First-principles data

cubic NiLuLiSi [F-43m] by B3LYP -> vL (polycrystal) 4.635 km s⁻¹, shear sound speed (polycrystalline) 2.516 km s⁻¹, Debye temperature from elastic constants 341.0 K
tetragonal NiCo₂Fe [P4/mmm], constrained to the WCo₂Ni lattice by r2SCAN -> vL (polycrystal) 5.374 km s⁻¹, shear sound speed (polycrystalline) 2.637 km s⁻¹, Debye temperature from elastic constants 391.8 K
cubic RhCa₈ [Fm-3m] by HSE06 -> vL (polycrystal) 3.861 km s⁻¹, shear sound speed (polycrystalline) 2.056 km s⁻¹, Debye temperature from elastic constants 200.2 K
cubic RhFeNb₆ [Pm-3] by PET-OMat-S (machine-learned potential) -> vL (polycrystal) 5.890 km s⁻¹, shear sound speed (polycrystalline) 3.057 km s⁻¹, Debye temperature from elastic constants 396.3 K
ZrTa3 [Fm-3m] by EAM (force field) -> vL (polycrystal) 4.285 km s⁻¹, shear sound speed (polycrystalline) 2.110 km s⁻¹, Debye temperature from elastic constants 263.8 K
cubic ZnIrBa₂O₆ [Fm-3m] by MACE-MPA-0 (machine-learned potential) -> vL (polycrystal) 4.780 km s⁻¹, shear sound speed (polycrystalline) 2.391 km s⁻¹, Debye temperature from elastic constants 331.9 K
trigonal Rh₃Mn₂Ge [P-3m1] by r2SCAN -> vL (polycrystal) 5.734 km s⁻¹, shear sound speed (polycrystalline) 3.128 km s⁻¹, Debye temperature from elastic constants 433.1 K
cubic Tl₆Zr [Fm-3m] by PET-MAD-S 1.6 (machine-learned potential) -> vL (polycrystal) 2.599 km s⁻¹, shear sound speed (polycrystalline) 1.397 km s⁻¹, Debye temperature from elastic constants 153.5 K
cubic CoNi₄Sc [F-43m] by SevenNet-l3i5 (machine-learned potential) -> vL (polycrystal) 6.109 km s⁻¹, shear sound speed (polycrystalline) 3.224 km s⁻¹, Debye temperature from elastic constants 462.6 K
cubic Pd₃Ru [Pm-3m] by MACE-MPA-0 (machine-learned potential) -> vL (polycrystal) 4.920 km s⁻¹, shear sound speed (polycrystalline) 2.543 km s⁻¹, Debye temperature from elastic constants 344.5 K
hcp aluminum by PBEsol -> vL (polycrystal) 6.315 km s⁻¹, shear sound speed (polycrystalline) 2.881 km s⁻¹, Debye temperature from elastic constants 381.2 K [experiment: Al (Fm-3m): longitudinal speed of sound 6300 m/s (typical value), transverse speed of sound 3.04 km/s (polycrystal, 295 K), Debye temperature 426 K (calorimetric, limit T to 0 K)]
RhCo3Ni2 [Amm2] by PBEsol -> vL (polycrystal) 6.241 km s⁻¹, shear sound speed (polycrystalline) 3.337 km s⁻¹, Debye temperature from elastic constants 498.0 K